DFT results

With PBE+U, we obtain for orthorhombic Ag3Mn4O8 (space group Pmmn, No. 59) a maximum atom-resolved spin moment of 3.900 μB.

Calculations on MgCr2O4 (space group I41/amd) with GGA-PBE yield a maximum atom-resolved spin moment of 2.744 μB. Experiment gives MgCr2O4 (I41/amd) an ordered moment of 1.63 μB (for Cr, neutron powder diffraction).

Calculations on HgMnS2 (space group P3m1) with AM05 (remark: not the ground state) yield a maximum atom-resolved spin moment of 4.343 μB.

Calculations on orthorhombic CoMgF4 (space group Cmmm, No. 65) with HSE06 yield a maximum atom-resolved spin moment of 2.784 μB.

Calculations on guyanaite (HCrO2) (space group Pmn21, No. 31) with PBE+U (remark: not the ground state) yield a maximum atom-resolved spin moment of 2.906 μB.

With HSE03, we obtain for orthorhombic V3WO8 (space group Cmmm, No. 65) a maximum atom-resolved spin moment of 1.378 μB.

Calculations on WTi3O8 (space group C2/m) with HSE06 yield a maximum atom-resolved spin moment of 1.048 μB.

With PBE+U, we obtain for orthorhombic Mn2CrIn3O9 (space group Cmcm, No. 63) a maximum atom-resolved spin moment of 4.170 μB.

With r2SCAN+rVV10, we obtain for orthorhombic Hf2FeKO6 (space group Amm2, No. 38) a maximum atom-resolved spin moment of 4.025 μB.

Calculations on a two-dimensional structure of manganese diiodide with HSE06 yield a maximum atom-resolved spin moment of 4.536 μB.

Calculations on monoclinic VCsS2O6 (space group Cc, No. 9) with r²SCAN yield a maximum atom-resolved spin moment of 1.860 μB.

Calculations on orthorhombic Al2Co3GeO8 (space group Imm2, No. 44) (ε_[100] = -2.25%, uniaxial) with GGA-PBEsol yield a maximum atom-resolved spin moment of 2.193 μB, an E(ε) − E(0) of 3.002 meV/atom and a uniaxial stress (+ tensile, − compressive) of -4.639 GPa.

With r²SCAN, we obtain for triclinic Ni6Mg4SbO12 (space group P1, No. 1) a maximum atom-resolved spin moment of 1.870 μB.

Calculations on orthorhombic VMgOF3 (space group C2221, No. 20) with r²SCAN yield a maximum atom-resolved spin moment of 1.920 μB.

Calculations on orthorhombic MnV7O12F4 (space group Amm2, No. 38) with r²SCAN yield a maximum atom-resolved spin moment of 4.360 μB.

With GGA-PBE, we obtain for hexagonal CoY2P3 (space group P6/mmm, No. 191) a maximum atom-resolved spin moment of 0.000 μB.